Simulation summary

HSE06 hybrid DFT gives a neutral cadmium antisite on the lead site in Pb<sub>2</sub>CdS<sub>3</sub> (space group P-3m1) (24-atom cell) a calculated largest energy gap near the Fermi level of 1.084 eV and a calculated gap between the highest occupied and lowest unoccupied levels of 1.084 eV.

HSE06 hybrid DFT gives SrNb2O6 (space group P21/c) a calculated largest energy gap near the Fermi level of 4.581 eV and a calculated gap between the highest occupied and lowest unoccupied levels of 4.581 eV. As measured, it has a band gap of 4.18 eV (powder, UV-vis diffuse reflectance absorption edge).

DSH gives a neutral Mg vacancy in CaMg2MnSe4 (space group Fmmm) (32-atom cell) a calculated largest energy gap near the Fermi level of 2.027 eV, a calculated gap between the highest occupied and lowest unoccupied levels of 0.517 eV, a total spin magnetic moment of the cell of 2 μB and a maximum atom-resolved spin moment of 4.651 μB.

HSE06 hybrid DFT gives Ca<sub>2</sub>CrNbO<sub>6</sub> (space group P2<sub>1</sub>/c) (remark: not the ground state) a calculated largest energy gap near the Fermi level of 3.518 eV, a calculated gap between the highest occupied and lowest unoccupied levels of 3.518 eV and a maximum atom-resolved spin moment of 2.571 μB.

HSE06 hybrid DFT predicts that substitutional ruthenium on the tin site in α-PbO2-type SnO<sub>2</sub> (space group Pbcn) (1 in 8) has a calculated largest energy gap near the Fermi level of 2.018 eV, a calculated gap between the highest occupied and lowest unoccupied levels of 2.018 eV and a total spin magnetic moment of the cell of 2 μB. Experiment gives SnO2 (Pbcn) a band gap of 3.74 eV (film, optical transmission).

DFT (PBEsol) predicts that a neutral Br interstitial in Ba2CN2Br2 (space group C2/m) (28-atom cell) has a calculated largest energy gap near the Fermi level of 3.834 eV and a calculated gap between the highest occupied and lowest unoccupied levels of 0.000 eV.

r2SCAN meta-GGA gives a neutral sodium interstitial in RbNaPtF<sub>6</sub> (space group P312) (27-atom cell) a calculated largest energy gap near the Fermi level of 2.575 eV and a calculated gap between the highest occupied and lowest unoccupied levels of 0.000 eV.

r2SCAN meta-GGA predicts that a neutral copper antisite on the zinc site in Cu<sub>2</sub>ZnI<sub>4</sub> (space group P-42m) (28-atom cell) has a calculated largest energy gap near the Fermi level of 1.887 eV and a calculated gap between the highest occupied and lowest unoccupied levels of 0.000 eV. In the lab, Cu2ZnI4 (I-42m) shows a band gap of 3.1 eV (film, optical absorption).